* InGaS3 in R3c, +1.5% biaxial strain in the (0001) plane: LDA computed bandgap energy 0.0 eV; vs experiment: unstrained InGaS3 (P61): band gap = 2.73 eV (imaging spectroscopic ellipsometry)
* AgNiAsCl in R3m, +0.75% biaxial strain in the (0001) plane: PET-MAD-S 1.6 (machine-learned potential) strain energy Es 0.658 meV atom⁻¹, mean in-plane stress (negative in compression) 0.758 GPa
* PtPdFe2 in C2/m: GGA-PBEsol average volume per atom 13 A^3/atom
* CrTe2 (chromium ditelluride), atomically thin sheet, +0.8% uniaxial strain along a shortest lattice vector: r²SCAN work function Φ 5.5 eV
* GeSe, sheet, +3% biaxial strain in its plane: GGA-PBE ionization potential (IP) 5.3 eV
* ordered Hf0.75Ti0.25S2 in P-4m2: SevenNet-l3i5 (machine-learned potential) average volume per atom 20 A^3/atom
* TiCoNiSi6 in P3m1, -1% uniaxial strain along [11-20]: LDA computed bandgap energy 0.0 eV
* PbMnTi2O6 in P4/mmm: PBE+U (remark: doubtful) harmonic average of the effective mass of holes over crystal directions 1.503 mₑ
* Hf3SiO8 in Cmmm, Pmmn order: GGA-PBEsol total energy with respect to the Immm-ordered phase -3.846 meV atom⁻¹
* 2H-tin disulfide in P-3m1: GW (G0W0@PBE) computed bandgap energy 2.1 eV; vs experiment: band gap = 2.21 eV (CdI2 type, single crystal, 300 K, indirect, allowed transitions, optical absorption)
* CaF2-type cobalt disilicide, +4.5% shear strain between [001] and [110]: GGA-PBEsol DOS within ~0.2 eV of EF 0.358 states/eV per atom, average Fermi velocity 7.121 10⁵ m/s
* TiSi3O8 in Cmmm, -2.4% biaxial strain in the (100) plane: r2SCANh computed bandgap energy 3.5 eV
* Ga3PAsSb in P3m1: MACE-MPA-0 (machine-learned potential) formation energy -0.3 eV/atom
* La2FeVO6 in P4/mmm: GGA-PBE net spin moment 0.4 Bohr magnetons per atom
* ZnCr2O4 (zinc chromite) in I41/amd, +2.25% biaxial strain in the (001) plane: LDA net spin moment 0.0 Bohr magnetons per atom
* Ce2CuS4 in I4/mmm: r²SCAN net spin moment 0.2 Bohr magnetons per atom